DFT results

We ran an optimally tuned hybrid with spin-orbit coupling on Ba9Y2Si6O24 (R-3, rhombohedral) and found that its calculated band gap is 7.62 eV.

We ran r²SCAN on LiTi7Al24 (P4/mmm, tetragonal) and found that its density is 3.27 g/cm³, its energy above competing phases is 19 meV/atom, its cohesive energy is 4.15 eV/atom and its states at Fermi level is 0.32 per eV per atom.

When CoPt7N16 (R-3, rhombohedral) is calculated with r2SCANh, the formation energy is 0.37 eV per atom.

When B2 RhGa is calculated with r²SCAN, the volume is 13.5 Å³ per atom. Measurements on it find a volume of 13.55 Å³/atom (diffraction).

When ZnIn4P4S (R3m, rhombohedral) is calculated with r2SCAN+rVV10, the bulk modulus is 70 GPa.

When Tm2Ni12As7 (P-6, hexagonal) is calculated with r²SCAN, the shear modulus is 52 GPa and the Young's modulus is 141 GPa.

We ran GGA-PBEsol on Fe2P-type Pt2Ge (compare: structure) and found that its volume in PBEsol is 15.21 Å³ per atom and its formation energy in PBEsol is -0.377 eV per atom.

We ran GGA-PBEsol on La8Hf15FeIr16 (P-4m2, tetragonal) (remark: the magnetic order is undecided) and found that its magnetic moment is 0.04 μB per atom.